[r2SCAN] V₂Pt₃ (Immm), biaxially strained by +1.5% in the (100) plane: calculated band gap = 0.00 eV
[HSE06] Ni3Si (Pm-3m), +1.2% shear strain between [110] and [001]: calculated band gap = 0.00 eV; vs expt.: unstrained Ni3Si (Pm-3m): band gap = 0 eV (metallic, no gap)
[r2SCAN] IrNTe (P2₁/c): calculated band gap = 0.90 eV
[DD-RSH-CAM] Mg₂CuScS₄ (Fmm2): calculated band gap = 4.05 eV
[rMS-RPBEl] CmPd3 (Pm-3m): calculated band gap = 0.00 eV
[r2SCAN+D3(BJ)] C₁₀H₁₀Br₄N₂Pt (C2/m), shear strain of +3% between the [001] and [010] directions: calculated band gap = 0.86 eV
[r2SCAN+D3(BJ)] ZrTaS₂Te₂ (P3m1), -1.2% axial strain in the [11̄00] direction: calculated band gap = 0.00 eV
[HSE06] CoGaAl (P42/mmc): calculated band gap = 0.00 eV
[r2SCANh] LaCdPSe (R3̄m): calculated band gap = 1.58 eV
[HSE06] Pb₅S₂Se₂Te (C2/m), -2.25% axial strain in the [010] direction: calculated band gap = 0.74 eV
[GLLB-SC] Ba₂YInAg₂S₂Se₄ (C2/m), +0.75% axial strain in the [100] direction: calculated band gap = 1.59 eV
[HSE06] Sc4TeSe5 (C2), +2.4% uniaxial strain along [100]: calculated band gap = 1.73 eV
[PBEsol] SnP₂ (Pa3̄): calculated band gap = 0.00 eV
[HSE06] ScPtCuZn (F4̄3m): calculated band gap = 0.00 eV
[rMS-RPBEl] Mg2HfGeO6 (R3), R3 order with 46% unlike pairs: calculated band gap = 4.57 eV
[HSE06] ZrTeF₂ (Pmmn): calculated band gap = 0.98 eV
[PBEsol+DMFT] Fe₂Co₅Ni₃ (C2/m): calculated band gap = 0.00 eV
[PBEsol+SOC] USn (R3̄m), +1.6% axial strain in the [0001] direction: calculated band gap = 0.00 eV
[r2SCAN] In6GaP2Sb5 (R3m), at 6 GPa: calculated band gap = 0.00 eV
[GW (G0W0@r2SCAN)] In₂GaAl₅N₈ (Cm): calculated band gap = 3.24 eV
[PBEsol0] Pb₇SnSe₈ (Fm3̄m), biaxially strained by +1% in the (001) plane: calculated band gap = 0.91 eV
[r2SCAN] Pb₅Sn₂Se₇ (Immm), Immm chemical order, 29% hetero-pairs: calculated band gap = 0.27 eV
[HSE06@PBE] GeSi5 (P-3m1), +1% uniaxial strain along [0001]: calculated band gap = 0.89 eV
[r2SCAN] rhombohedral BiAlO₃ (R3c), biaxially strained by -1% in the (112̄0) plane: calculated band gap = 3.28 eV
[PBEsol] La₃Cu₃Sb₄ (I4̄3d): calculated band gap = 0.23 eV
[HSE06] CdInGaGeN₄ (I4̄), -3% axial strain in the [100] direction: calculated band gap = 1.86 eV
[HSE03] Co₂Ag₃Cu₃ (Amm2): calculated band gap = 0.00 eV
[optB88-vdW] carbon tetrabromide (C2/c), at a pressure of 8 GPa: calculated band gap = 2.33 eV
[PBEsol] Hf₃Co₂Ag₃ (P6̄2m): calculated band gap = 0.00 eV
[OFR2] MnPdNi₆ (P6̄m2): calculated band gap = 0.00 eV
[M06-SX] platinum dioxide (Pa3̄): calculated band gap = 1.99 eV; vs expt.: PtO2 (P-3m1): band gap = 1.3 eV (film, optical)
[r2SCAN0] ZrTi₃Ni₄In₂Sb₂ (C2): calculated band gap = 1.25 eV